Be2SnSiP4 (I-4) (+2% biaxial strain in the (001) plane) was studied in vdW-DF3-opt1, where its strain-induced change in total energy equals 6.629 meV/atom and its average in-plane stress (tensile positive) equals 2.900 GPa. Within optB88-vdW, Ta2WMo (P4/mmm) is found to have a formation energy per atom of -0.16 eV atom⁻¹. zinc telluride (P6422) (+6.75% shear deformation between [0001] and [1-100]) was studied in DFT (PBEsol) (remark: without LO-TO splitting), where its maximum zone-center phonon frequency (no LO-TO splitting) equals 209 cm-1. Measurements on unstrained ZnTe (zinc blende, F-43m) find a highest zone-centre phonon of 177 cm⁻¹ (single crystal, 300 K, off-resonance Raman). Within PET-OMat-S (machine-learned potential), BaCaSb (P4/nmm) is found to have a modulus of rigidity (Hill average) of 14.99 GPa, a Young's modulus E in the Hill approximation of 38.13 GPa, a single-crystal elastic constant C11 of 46.13 GPa, a single-crystal elastic constant C12 of 18.34 GPa, a single-crystal elastic constant C13 of 18.21 GPa and a single-crystal elastic constant C33 of 49.32 GPa. Cd5S2Se2Te (R3m) was studied in r2SCAN meta-GGA, where its D_calc equals 5.294 g/cm^3, its average nearest-neighbor distance ⟨dNN⟩ equals 2.609 angstrom, its unit-cell edge length a equals 4.323 angstrom, its unit-cell parameter c equals 53.00 angstrom and its average Cd-site bond length (4 nearest neighbors) equals 2.652 angstrom. Mn2CoAl (F-43m) (+3% (110) biaxial strain) was studied in r2SCAN+rVV10 (remark: doubtful: the run may have ended in a false, metastable or unconverged electronic or spin state), where its largest local spin magnetic moment μ_spin equals 3.683 μ_B. Within MN15-L, Ti2TaMoNb2C6 (C2) (-1% biaxial strain in the (001) plane) is found to have a density of electronic states g(E) within roughly 0.4 eV on either side of the Fermi level of 0.302 states/eV per atom. Within r2SCAN meta-GGA, Zn2PtAg (Pmmm) is found to have a softest optical mode frequency at q = 0 (negative if unstable) of 73.51 cm-1. Within evGW@r2SCAN, TiAuIn (F-43m) is found to have a calculated Eg (direct) of 1.498 eV. ZnCd4S2Se3 (R3m) (-2% biaxial strain in the (0001) plane) was studied in DFT (PBEsol), where its strain-induced change in total energy equals 5.871 meV/atom and its average in-plane stress (tensile positive) equals -1.859 GPa. Within DFT (PBEsol), LuSbO4 (Cmmm) (cell parameters taken from ScSbO4) is found to have a calculated Eg (direct) of 1.782 eV. Within LDA (VWN), L12 NbIr3 ((001) biaxial strain, ε∥ = +2.25%, ε⊥ = 0) is found to have a density of electronic states g(E) within roughly 0.2 eV on either side of the Fermi level of 0.441 states/eV per atom and an average Fermi velocity of 5.694 10⁵ m/s.